Calculated properties

Q: What does MEAM (force field) give for silicon dicarbide in P-3m1, No. 164?
A: The volume is 8.3 Å³ per atom.

Task: estimate the LDA result for a neutral S-on-W antisite in a sheet of tungsten disulfide (supercell size: 36 atoms).
Answer: electron affinity 5.04 eV

Task: estimate the GGA-PBEsol result for ordered Sn0.2Si0.8C in P3m1, No. 156.
Answer: lattice constant a 3.175 Å and lattice constant c 13.06 Å

Q: What does GGA-PBEsol give for zinc-blende cadmium telluride(110) (film 11.6 angstroms in thickness)?
A: The ionization potential is 5.23 eV.
Experiment gives it an ionisation energy of 5.8 eV ((110) face).

Task: estimate the GGA-PBE result for a (100)-oriented slab of TaGa3 (roughly 10 Å in thickness, outermost Ga sites occupied by Al).
Answer: computed band gap 0.00 eV

Q: What does r2SCAN+rVV10 give for PdNiSi2(100) in Pmn21, No. 31 (film 10.1 angstroms in thickness)?
A: The surface energy is 1.90 J/m².

Task: estimate the GGA-PBE result for Cd3Zn3Se3Te2S in Cm, No. 8 (remark: doubtful: it includes the strain energy of another functional's geometry).
Answer: energy of mixing from CdZnSeTe and CdZnSeS in the R3m structure -2.443 meV/atom

Task: estimate the HSE06 result for N substituting for O (next to 3 Cd and 1 Mg) in Mg3CdZn2O6 in P3m1, No. 156 (with 4.17% nitrogen).
Answer: computed widest gap near the Fermi level 0.846 eV, computed gap between filled and empty levels 0.000 eV, net spin moment of the cell 1 μB and largest spin moment on one atom 0.541 μB